- hcp Li: PET-OMat-S (machine-learned potential) (remark: without LO-TO splitting) highest zone-center phonon frequency 323 cm⁻¹
- Ru [Fm$\bar{3}$m, No. 225]: LDA density of states within about 0.2 eV of the Fermi level 1.025 states/eV per atom, mean Fermi velocity 7.146 10⁵ m/s, shear modulus (Hill average) 217.5 GPa, Young's modulus (Hill average) 543.5 GPa, elastic constant C11 553.5 GPa, elastic constant C12 265.2 GPa [measured: Ru (P63/mmc): shear modulus = 190.9 GPa (single crystal, 295 K); Ru (hcp, P63/mmc): Young's modulus = 414 GPa (293 K, static)]
- LiZnF$_3$ (lithium zinc fluoride) [Cmcm, No. 63]: PBE formation energy -2.50 eV per atom
- Ba$_2$InNbO$_6$ (barium indium niobium oxide) [P4/mmm, No. 123]: PBEsol formation energy -2.64 eV per atom
- Bi$_2$O$_2$Se [I4/mmm, No. 139], (001) biaxial strain, ε = -0.8%: PBEsol strain normal to the (001) plane 0.622 %
- Cs$_2$TeCl$_6$ [Fm$\bar{3}$m, No. 225], in the Rb$_2$TeCl$_6$ lattice: r2SCAN (remark: without LO-TO splitting) highest zone-center phonon frequency 290 cm⁻¹ [measured: unstrained Cs2TeCl6 (Fm-3m): highest zone-centre phonon = 289 cm⁻¹ (single crystal, Raman)]
- cubic GaN: PBE+D3 shear modulus (Hill average) 102.3 GPa, Young's modulus (Hill average) 257.2 GPa, energy relative to the wurtzite structure 4.50 meV/atom, Poisson's ratio (Hill average) 0.257, Vickers hardness (empirical estimate) 15.45 GPa [measured: Knoop hardness = 1830 kgf/mm², or 17.95 GPa (zincblende); GaN (F-43m): Young's modulus = 293 GPa (film, Berkovich nanoindentation); GaN (P63mc): shear modulus = 118 GPa, Poisson's ratio = 0.183 (298 K)]
- CrBi2SnO6 [R3]: SevenNet-0 (machine-learned potential) lowest optical phonon at the zone centre (negative if imaginary) 68.81 cm⁻¹